crystal  space group  case  functional  remark  result  observed
monoclinic Ta2HfMgO8  C2, monoclinic  neutral native Hf interstitial (Hf_i), 24 atoms per supercell, pure elements as reference  GGA-PBE  doubtful  formation energy 3.2 eV  -
(11-20) rhombohedral AlGa2In2As5 surface  R3m, rhombohedral  4.1 Å thin film  GGA-PBEsol  -  electron affinity 3.7 eV  -
ZnCdTi3O8  R3m  -  r2SCAN meta-GGA  -  mean electron effective mass 0.75 electron masses  -
TeSe  P4/mmm  (110) surface, 11.5 Å film  optB88-vdW  -  surface energy 0.3 J/m²  -
orthorhombic MoWTa2P4  Amm2, orthorhombic  neutral P vacancy (VP) (next to 1 Mo, 4 Ta and 1 W), 24-atom supercell  r2SCAN meta-GGA  -  density of states within about 0.4 eV of the Fermi level 0.429 states/eV per atom  -
trigonal ZnBeSeTe  P3m1, trigonal  Li on the Be site (LiBe), 1 out of 9  HSEsol  -  theoretical widest gap near the Fermi level 1.739 eV; theoretical gap between filled and empty levels 0.000 eV; net spin moment of the cell 1 μB; largest spin moment on one atom 0.090 μB  -
cubic Sn4Pd3NiZr4  P-43m, cubic  -  PET-OMat-S (machine-learned potential)  -  volume 21 Å³ per atom  -
(100) tetragonal Ni2LuB2C surface  I4/mmm, tetragonal  8.7 Å thin film  GGA-PBEsol  -  density of states within about 0.2 eV of the Fermi level 0.571 states/eV per atom  -
monoclinic Al8C3SiGe2  Cm, monoclinic  -  DFT-LDA  -  density of states within about 0.4 eV of the Fermi level 0.177 states/eV per atom  -
NiAl3  C2/m  (010) surface, 5.6 Å film  r2SCAN meta-GGA  -  work function 4.4 eV  -
trigonal TaSi3C4  P3m1, trigonal  -  GGA-PBEsol  -  density of states within about 0.2 eV of the Fermi level 0.355 states/eV per atom  -
(001) orthorhombic Nb2Ti3N5 surface  Immm, orthorhombic  7.6 Å thin film  r²SCAN+rVV10  -  work function 3.4 eV  -
ferrite (Fe)  -  (001) surface, 8.5 Å thin film  GGA-PBEsol  -  surface energy 3.1 J/m²  Fe (Im-3m): mean surface energy = 1.95 J/m²
orthorhombic CdAsP  I212121, orthorhombic  -  GGA-PBEsol  -  elastic Debye temperature 249.6 K  -
theta-TaN  -  -  MACE-MPA-0 (machine-learned potential)  -  volume 11 Å³ per atom  volume = 10.78 Å³/atom (diffraction)
(11-20) hexagonal TiZrN2 surface  P-6m2, hexagonal  4.6 Å thin film  GGA-PBEsol  -  work function 3.0 eV  -